{"compound": "rhombohedral Sn4S4SeTe3", "space_group": "#160", "method": "PBEsol", "volume [A^3/atom]": 27}
{"compound": "trigonal PtIrAl", "space_group": "#156", "system": "fixed PtCuAl cell", "method": "PBE", "avg. NN distance rNN [angstrom]": 2.520, "average of the 12 shortest interatomic distances from the Ir site [angstrom]": 2.765}
{"compound": "CrNbSe4", "space_group": "Cmmm", "method": "r2SCAN", "net spin moment [μB/atom]": 0.5}
{"compound": "monoclinic PdPtSi2", "space_group": "#11", "method": "MACE-MPA-0 (machine-learned potential)", "lowest ω_opt(Γ) (< 0 if imaginary) [cm⁻¹]": 50.46}
{"compound": "trigonal La2Y2Lu2O9", "space_group": "#156", "system": "[0001] axis strained by +2.4%, remaining dimensions unchanged", "method": "r2SCAN", "avg. NN distance rNN [angstrom]": 2.312, "distance from lanthanum to the closest atom in its first coordination shell [angstrom]": 2.277, "largest La–ligand distance in the first coordination shell [angstrom]": 2.731}
{"compound": "monoclinic ScIn3Al2N6", "space_group": "#8", "system": "strained +1.2% in shear between [100] and [010]", "method": "PBEsol", "avg. NN distance rNN [angstrom]": 1.983, "distance from indium to the closest atom in its first coordination shell [angstrom]": 2.100, "largest In–ligand distance in the first coordination shell [angstrom]": 2.190}
{"compound": "orthorhombic Pt2Fe3", "space_group": "#71", "method": "MACE-MPA-0 (machine-learned potential)", "formation energy [eV/atom]": -0.2}
{"compound": "Ga4AlAs5", "space_group": "Cm", "system": "+1% uniaxial strain along [010]", "method": "PBE", "largest Al–ligand distance in the first coordination shell [angstrom]": 2.493, "average transverse strain [%]": -0.235}
{"compound": "rhombohedral CdHgSTe", "space_group": "#160", "system": "biaxially strained by -1.5% in the (0001) plane", "method": "PET-OMAD-S (machine-learned potential)", "remark": "without LO-TO splitting", "top zone-centre optical mode [cm⁻¹]": 258}
{"compound": "TaSnS3Se", "system": "two-dimensional crystal", "method": "r2SCAN", "density of states within about 0.2 eV of the Fermi energy [states/eV per atom]": 0.381}
{"compound": "tetragonal lead zirconium oxide", "space_group": "#99", "system": "fixed PbTiO3 cell", "method": "WC", "remark": "without LO-TO splitting", "top zone-centre optical mode [cm⁻¹]": 774}
{"compound": "tetragonal PbTi2SnO6", "space_group": "#123", "method": "MACE-MPA-0 (machine-learned potential)", "volume [A^3/atom]": 12}
{"compound": "orthorhombic barium monosilicide", "space_group": "#63", "experiment": "a = 5.028, b = 11.929, c = 4.131 Å (diffraction, on the paper's own axes), density 4.433 g/cm³ (X-ray)", "method": "PBE", "a-axis lattice constant [angstrom]": 5.053, "cell parameter along the b axis [angstrom]": 12.15, "c [angstrom]": 4.152, "calculated density [g/cc]": 4.311, "avg. NN distance rNN [angstrom]": 2.962, "distance from barium to the closest atom in its first coordination shell [angstrom]": 3.417}
{"compound": "Rb4SnS4", "space_group": "P-43m", "method": "PBE", "formation energy [eV/atom]": -1.0}
{"compound": "rhombohedral ordered Mg0.5Hg0.5Te", "space_group": "#160", "method": "PBEsol", "volume [A^3/atom]": 34}
{"compound": "monoclinic ordered Sn0.625Ge0.375O", "space_group": "#8", "method": "rev-vdW-DF2", "remark": "doubtful: the cell's symmetry or starting geometry may have kept it from a lower structure", "calculated lowest direct band-gap energy E_dir [eV]": 1.661}
{"compound": "tetragonal Al3As2Sb", "space_group": "#119", "system": "fixed Ga3As2Sb cell", "method": "PET-MAD-S 1.6 (machine-learned potential)", "C44 [GPa]": 46.92, "Poisson's ratio (Voigt–Reuss–Hill average)": 0.266, "longitudinal acoustic velocity (polycrystalline average) [km s⁻¹]": 5.300, "aggregate shear-wave velocity VS [km s⁻¹]": 2.992, "Debye temperature (elastic) [K]": 339.9}
{"compound": "tetragonal PtNiSi2", "space_group": "#99", "method": "LDA", "density of states within about 0.2 eV of the Fermi energy [states/eV per atom]": 0.248, "⟨vF⟩ [10⁵ m/s]": 5.793}
{"compound": "hexagonal V3Pb", "space_group": "#194", "method": "PBEsol", "lowest ω_opt(Γ) (< 0 if imaginary) [cm⁻¹]": -184.3}
{"compound": "hexagonal LuCo4B", "space_group": "#191", "experiment": "a = 4.95 Å (CeCo4B type, 298 K)", "method": "PBE", "a-axis lattice constant [angstrom]": 4.950, "c [angstrom]": 6.810}
{"compound": "trigonal InBNP", "space_group": "#156", "method": "PET-OMat-S (machine-learned potential)", "volume [A^3/atom]": 14}
{"compound": "cubic VOs2Al", "space_group": "#225", "method": "PBE", "density of states within about 0.2 eV of the Fermi energy [states/eV per atom]": 0.259, "⟨vF⟩ [10⁵ m/s]": 3.742}
{"compound": "brownmillerite-type Sr2In2O5", "system": "+0.8% uniaxial deformation along [100]", "experiment": "unstrained Sr2In2O5 (Ima2): volume 15.46 Å³/atom (diffraction)", "method": "PBE", "volume [A^3/atom]": 16}
{"compound": "monoclinic Sn2Ge3SiN8", "space_group": "#8", "system": "biaxially strained by +0.5% in the (001) plane", "method": "PET-OMAD-S (machine-learned potential)", "lowest ω_opt(Γ) (< 0 if imaginary) [cm⁻¹]": 127.1}
{"compound": "trigonal LiSbTe2", "space_group": "#164", "system": "-3% uniaxial deformation along [0001]", "method": "GW (G0W0 from LDA)", "calculated energy band gap [eV]": 0.8}
{"compound": "orthorhombic GeSi2", "space_group": "#74", "method": "PBEsol", "remark": "doubtful", "average electron effective mass [mₑ]": 0.34}
{"compound": "monoclinic ordered Sn0.625Si0.375", "space_group": "#8", "system": "strained +2.25% in shear between [010] and [001]", "method": "PBEsol", "total energy per atom referenced to zero strain [meV atom⁻¹]": 1.387, "shear stress τ [GPa]": 0.707}
{"compound": "rhombohedral Ga3ScO6", "space_group": "#146", "method": "GFN1-xTB (tight binding)", "C44 [GPa]": 34.34, "Poisson's ratio (Voigt–Reuss–Hill average)": 0.344, "longitudinal acoustic velocity (polycrystalline average) [km s⁻¹]": 5.676, "aggregate shear-wave velocity VS [km s⁻¹]": 2.769, "Debye temperature (elastic) [K]": 428.8}
{"compound": "orthorhombic Sn2PF", "space_group": "#31", "method": "rev-vdW-DF2", "a-axis lattice constant [angstrom]": 3.897, "cell parameter along the b axis [angstrom]": 9.934, "c [angstrom]": 4.968, "calculated density [g/cc]": 4.963, "avg. NN distance rNN [angstrom]": 2.455}
{"compound": "zinc(II) selenide", "system": "biaxially strained by +1.2% in the (001) plane", "experiment": "unstrained ZnSe (zincblende, F-43m): band gap 2.67 eV", "method": "GW (G0W0 from PBEsol)", "calculated energy band gap [eV]": 2.2}
{"compound": "monoclinic InGaS3", "space_group": "#8", "method": "LAK", "remark": "doubtful: it includes the strain energy of another functional's geometry", "formation energy [eV/atom]": -0.8}
{"compound": "Mn3CuAu2Sn2", "space_group": "Amm2", "system": "+1% uniaxial strain along [100]", "method": "vdW-DF-C09", "net spin moment [μB/atom]": 1.2}